Simulation summary

Within PBE, YRuGe (space group P4/nmm, no. 129) is found to have a volume per atom of 20.1 Å3/atom.
Cr<sub>5</sub>O<sub>8</sub> (space group P-1, no. 2) was studied in r2SCAN, where its volume per atom equals 9.7 Å3/atom.
W<sub>5</sub>Os<sub>9</sub>Ga<sub>2</sub>B<sub>4</sub> (space group Cmmm, no. 65) was studied in r2SCAN, where its volume per atom equals 12.8 Å3/atom.
Ra<sub>2</sub>AcSbO<sub>6</sub> (space group P2<sub>1</sub>, no. 4) was studied in HSE06, where its volume per atom equals 17.5 Å3/atom.
Within r2SCAN, Sr<sub>2</sub>Mn<sub>3</sub>O<sub>8</sub> (space group R-3m, no. 166) is found to have a volume per atom of 12.6 Å3/atom.
Within r2SCAN+rVV10, MoOCl (space group P2<sub>1</sub>/m, no. 11) is found to have a volume per atom of 16.3 Å3/atom.
Within r2SCAN+D4, LaAcSeS<sub>2</sub> (space group Pnma, no. 62) is found to have a volume per atom of 27.2 Å3/atom.
Within r2SCAN, Li<sub>2</sub>Rh (space group Fm-3m, no. 225) is found to have a volume per atom of 15.8 Å3/atom.
Tl2NiPdF6 (space group P4/mmm) was studied in r2SCAN+U, where its volume per atom equals 14.8 Å3/atom.
Mg<sub>2</sub>SnS<sub>4</sub> (space group Pmn2<sub>1</sub>, no. 31) was studied in r2SCAN, where its volume per atom equals 25.4 Å3/atom.
Within r2SCANh, Li<sub>4</sub>Ba<sub>3</sub>Ti<sub>2</sub>N<sub>6</sub> (space group C2/m, no. 12) is found to have a volume per atom of 14.7 Å3/atom.
EuVO<sub>3</sub> (space group Pnma, no. 62) was studied in PBE, where its volume per atom equals 11.5 Å3/atom.
Measurements on EuIn2 (P63/mmc) find a volume of 28.11 Å³/atom (diffraction). Within PBE, EuIn<sub>2</sub> (space group P6<sub>3</sub>/mmc, no. 194) is found to have a volume per atom of 28.6 Å3/atom.
Within r2SCAN+D4, SbBr<sub>4</sub>Cl (space group Pmmn, no. 59) is found to have a volume per atom of 35.8 Å3/atom.
AuLuRb2Br6 (space group I4/mmm, No. 139) was studied in r2SCAN+rVV10, where its volume per atom equals 34.1 Å3/atom.
Experiment gives Co3O4 (Fd-3m) a volume of 9.37 Å³/atom (diffraction). Within r2SCAN+U+rVV10, cobalt(II,III) oxide (Co<sub>3</sub>O<sub>4</sub>) (space group I-4, no. 82) is found to have a volume per atom of 13.0 Å3/atom.
BaCa<sub>2</sub>Sb<sub>2</sub> (space group I4/mmm, no. 139) was studied in HSEsol, where its volume per atom equals 36.0 Å3/atom.
Within r2SCAN, Cs<sub>5</sub>Mn<sub>2</sub>O<sub>6</sub> (space group C2/m, no. 12) is found to have a volume per atom of 24.3 Å3/atom.
Experimentally, PbSO3 (P21/m) has a volume of 14.77 Å³/atom (diffraction). lead sulfite (PbSO<sub>3</sub>) (space group P2<sub>1</sub>/m, no. 11) was studied in HSE06, where its volume per atom equals 15.0 Å3/atom.
Within r2SCAN+rVV10, Bi2B6O9S3 (space group P-1) is found to have a volume per atom of 13.9 Å3/atom.
Within r2SCAN, Tl<sub>3</sub>Hg<sub>2</sub>F<sub>7</sub> (space group I4/mmm, no. 139) is found to have a volume per atom of 19.3 Å3/atom.
La<sub>4</sub>Co<sub>3</sub>TiO<sub>12</sub> (space group P-1, no. 2) was studied in r2SCAN+U, where its volume per atom equals 11.9 Å3/atom.
RbBiP<sub>2</sub>S<sub>6</sub> (space group P2<sub>1</sub>, no. 4) was studied in r2SCAN+rVV10, where its volume per atom equals 24.9 Å3/atom.
NaPuF4 (space group P3) was studied in r2SCAN, where its volume per atom equals 13.4 Å3/atom.
In the lab, Li2MnO3 (C2/m) shows a volume of 8.24 Å³/atom (diffraction). Within r2SCAN+U, Li<sub>2</sub>MnO<sub>3</sub> (space group P31m, no. 157) is found to have a volume per atom of 8.9 Å3/atom.
In the lab, Na2C2 (I41/acd) shows a volume of 18.29 Å³/atom (diffraction). sodium carbide (Na<sub>2</sub>C<sub>2</sub>) (space group P6<sub>3</sub>/mmc, no. 194) was studied in r2SCAN, where its volume per atom equals 16.4 Å3/atom.
La<sub>2</sub>MgBe<sub>2</sub>O<sub>6</sub> (space group R-3m, no. 166) was studied in r2SCAN+rVV10, where its volume per atom equals 11.3 Å3/atom.
Within r2SCAN+rVV10, YAuTe<sub>2</sub> (space group Pmn2<sub>1</sub>, no. 31) is found to have a volume per atom of 29.4 Å3/atom.
Within PBE, VNiB (space group Cmcm, no. 63) is found to have a volume per atom of 9.7 Å3/atom.
Within r2SCAN, NaLiF<sub>2</sub> (space group Fd-3m, no. 227) is found to have a volume per atom of 10.0 Å3/atom.
gadolinium dichloride (GdCl<sub>2</sub>) (space group R3m, no. 160) was studied in HSE06+D3, where its volume per atom equals 25.0 Å3/atom.
LiNi<sub>3</sub>O<sub>4</sub> (space group Immm, no. 71) was studied in r2SCAN+U, where its volume per atom equals 8.8 Å3/atom.